First-principles data

Ba2 O6 Sn1 Zr1 (P4/mmm, #123) by DFT-HSE06 -> calculated band gap 3.59 eV; vs experiment: BaZr0.5Sn0.5O3 (alloy, Pm-3m): band gap = 4.2 eV (UV-vis diffuse reflectance at room temperature)
Mg1 Pb1 S1 Se1 (P4/mmm, #123) by SevenNet-l3i5 (machine-learned potential) -> shear modulus (Hill average) 29.71 GPa, Young's modulus (Hill average) 76.12 GPa, elastic constant C11 94.88 GPa, elastic constant C12 54.34 GPa, elastic constant C13 24.43 GPa, elastic constant C33 125.2 GPa
Ir1 Ni3 Si4 (Pm, #6), (100) in-plane biaxial strain of +1% by DFT-PBE -> longest distance from Ir to its first shell of neighbours 2.854 Å, strain normal to the (100) plane -0.984 %
Hf3 S4 Se2, two-dimensional structure by DFT-PBE -> ionization energy 5.95 eV
ilmenite-type manganese metagermanate (R-3, #148) by DFT-PBEsol -> energy of formation -1.63 eV/atom
Co3 Ga3 Mn1 Pb1 (R3, #146) by MACE-MPA-0 (machine-learned potential) (remark: doubtful: it relaxed to a cell whose proportions differ from the given one's by over 8%; without LO-TO splitting) -> top optical phonon 250 cm-1
cesium magnesium bromide (P6₃/mmc, #194) by DFT-r2SCAN -> lowest optical phonon at the zone centre (negative if imaginary) 32.20 cm⁻¹, mean electronic relative permittivity 2.916, long-wavelength refractive index (mean over directions) 1.708, birefringence (extraordinary less ordinary index) 0.018
Cs4 Ge3 S3 (Fmm2, #42), under 1.5 GPa pressure by DFT-PBEsol -> volume 32.7 Å³/atom
Mo1 S1 Te1, two-dimensional structure, biaxial in-plane strain ε = +1% by DFT-PBE -> calculated band gap 0.84 eV
iron platinum (Pm-3m, #221) by DFT-PBEsol (remark: not the ground state) -> energy of formation 0.00 eV/atom; vs experiment: FePt (P4/mmm): formation enthalpy = -46 kJ/mol, or -0.2384 eV/atom (high-temperature direct synthesis calorimetry)
Ga2 In2 S1 Se3 (P3m1, #156), (0001) in-plane biaxial strain of +1% by PBE+D3(BJ) -> energy relative to the unstrained cell 1.408 meV/atom, mean in-plane stress, positive in tension 0.853 GPa
Fe2 P1 Sb1 Se6, two-dimensional structure, at the lattice parameters of Mn₂SbPSe₆ by DFT-PBEsol -> mean distance to the nearest neighbour 2.346 Å, height between the outermost atoms 3.237 Å, mean distance from the Fe site to its 6 nearest neighbours 2.416 Å
titanium diselenide (P6₃/mmc, #194), under 2 GPa pressure by DFT-r2SCAN (remark: doubtful) -> density of states within about 0.2 eV of the Fermi level 0.211 states/eV per atom
Co1 Fe2 Ni1 (P-6m2, #187) by DFT-PBE -> density of states within about 0.2 eV of the Fermi level 1.397 states/eV per atom, mean Fermi velocity 2.207 10⁵ m/s, spin polarisation near the Fermi level -9.06 %, largest spin moment on one atom 2.094 μB
Hf1 O6 Sc2 Sr1 (P4/mmm, #123) by HSEsol -> calculated smallest direct gap 2.950 eV
gold(III) oxide (Fdd2, #43) by DFT-PBE -> calculated smallest direct gap 1.216 eV